Calculated properties

HSE06 hybrid DFT gives Cd3BeS4 (space group Pmn21) a calculated least direct gap of 2.79 eV and a calculated band gap with spin-orbit coupling of 2.78 eV. r2SCAN+rVV10 predicts that the (102) surface of Mg₃HgS₄ (space group I4̄2m) has a surface energy of 0.67 J/m². When Fe3NiN (Pm-3m) is measured, the saturation moment per atom is 1.43 μB (powder). r2SCAN+rVV10 predicts that Fe₃NiN (space group Pm3̄m) has a largest atomic moment of 2.56 μB, a magnetisation of 1.95 T, a size of the spin polarisation at Fermi level of 71 % and a lead of parallel spins over the best other order of 104 meV per magnetic atom. r2SCAN meta-GGA gives the (201) surface of LuOsB₂ (space group Pnma) a surface energy of 2.49 J/m². r2SCAN meta-GGA predicts that Hf3SnN (space group Cmcm) has an energy of formation of -1.01 eV per atom. r2SCAN meta-GGA predicts that the (101̄) surface of m-Li₂ZrO₃ has a surface energy of 0.97 J/m². r2SCAN+rVV10 gives Pb₂CdTeO₆ (space group C2/c) a net moment of 0.00 μB per atom. r2SCAN meta-GGA gives SrCa(O₂)₂ (space group P4/mmm) a density of 4.09 g/cm³, an energy above competing phases of 77 meV/atom and a cohesive energy of 4.59 eV/atom. r2SCAN+rVV10 gives BaIr₂In₉ (space group P6/mmm) an elongation of the equilibrium shape of 1, a flatness of the equilibrium shape of 1.06, a share of the equilibrium shape on its main form of face of 41 %, a mean surface energy of the equilibrium shape of 0.95 J/m², a formation energy of a 5 nm particle of -0.208 eV per atom and a sphericity of the equilibrium shape of 0.97. r2SCAN meta-GGA predicts that Y7ZrSi8O28 (space group P1) (remark: the magnetic order is undecided) has a net moment of 0.02 μB per atom. r2SCAN meta-GGA gives K₂HfF₆ (space group Fm3̄m) a volume of 17.1 Å³ per atom. r2SCAN meta-GGA gives the (103) surface of Mg₃Au₂Hg (space group P4/mmm) a work function of 4.03 eV. r2SCAN meta-GGA gives MnRuAs₂ (space group P2₁/m) an energy of formation of -0.37 eV per atom. G0W0 from r2SCAN (with r2SCAN's spin-orbit coupling added) predicts that Ag₄TeSe₅ (space group P1̄) has a calculated least direct gap by G0W0 with spin-orbit coupling of 0.96 eV and a calculated excess of the least direct gap over the band gap by G0W0 with spin-orbit coupling of 0.21 eV. r2SCAN meta-GGA gives TiOsGe (space group Ima2) a net moment of 0.00 μB per atom. HSE06 hybrid DFT predicts that Na2Si2O5 (space group Pbcn) has a calculated band gap of 6.37 eV.